First-principles data

Within evGW0@r²SCAN, ordered Cd0.75Hg0.25Te (R3m, No. 160) is found to have a theoretical direct gap E_g,dir of 0.942 eV. In the lab, Cd0.75Hg0.25Te (alloy, F-43m) shows an optical gap of 1.15 eV (film, electrodeposited as x = 0.72, annealed at 300 C with Hg loss, optical absorption).

Within DFT-PBEsol, MgN2Si (P3m1, No. 156) (constrained to the MgGeN2 lattice) is found to have a theoretical direct gap E_g,dir of 1.027 eV. As measured, MgN2Si (Pna21) has a smallest direct gap of 6.35 eV (film, optical transmittance).

Within r²SCAN+D3(BJ), As2O3 (P31c, No. 159) is found to have a theoretical direct gap E_g,dir of 3.295 eV. As measured, As2O3 (monoclinic, P21/c) has a band gap of 4.0 eV.

8H-CSi was studied in hybrid DFT (HSE06), where its theoretical direct gap E_g,dir equals 3.882 eV. Experimentally, CSi (cubic, F-43m) has a smallest direct gap of 6.0 eV (300 K).

Within GW (G0W0 from HSE06), Li2BeSi (F-43m) is found to have a theoretical direct gap E_g,dir of 1.581 eV.

PbPtS6Zr (P3m1, No. 156) was studied in DD-RSH-CAM, where its theoretical direct gap E_g,dir equals 1.721 eV.

Within DD-r²SCANH, rock-salt MgSe (Fm-3m) (-4.5% uniaxial strain along [111], other dimensions held) is found to have a theoretical direct gap E_g,dir of 4.349 eV. In the lab, unstrained MgSe (zinc blende, F-43m) shows a band gap of 4.05 eV (300 K).

Within DD-PBE0+SOC, yavapaiite-type BaHfO8P2 (under uniaxial strain of -1.5% in the [001] direction) is found to have a theoretical direct gap E_g,dir of 8.743 eV.

CsI4Li2Rb (Imm2, No. 44) was studied in DSH, where its theoretical direct gap E_g,dir equals 6.293 eV.

Ga2MgN4Si (I-42m, No. 121) (at 9 GPa) was studied in r²SCAN+D3(BJ), where its theoretical direct gap E_g,dir equals 3.958 eV.

Within GW (G0W0 from PBEsol), As2F2O6Ti (P-3, No. 147) is found to have a theoretical direct gap E_g,dir of 5.464 eV.

ordered Mg0.8Zn0.2O (Immm, No. 71) (at 8 GPa) was studied in hybrid DFT (HSE06), where its theoretical direct gap E_g,dir equals 5.843 eV.

Within DD-RSH-CAM, Br2Cl4Rb2Ti (I4/m, No. 87) (constrained to the Rb2ZrCl4Br2 lattice) is found to have a theoretical direct gap E_g,dir of 5.525 eV.

Within evGW0@PBEsol, delafossite CuGaO2 (R-3m, No. 166) is found to have a theoretical direct gap E_g,dir of 3.553 eV. Experiment gives CuGaO2 (Pna21) a band gap of 1.47 eV (powder, diffuse reflectance absorption edge).

Within hybrid DFT (HSE06), gamma-CsI3Pb (under uniaxial strain of -2.4% in the [100] direction) is found to have a theoretical direct gap E_g,dir of 3.276 eV.

Ba2ZrGeO6 (Fm-3m) (on the lattice of Ba2ZrSnO6) was studied in BEEF-vdW, where its theoretical direct gap E_g,dir equals 2.499 eV.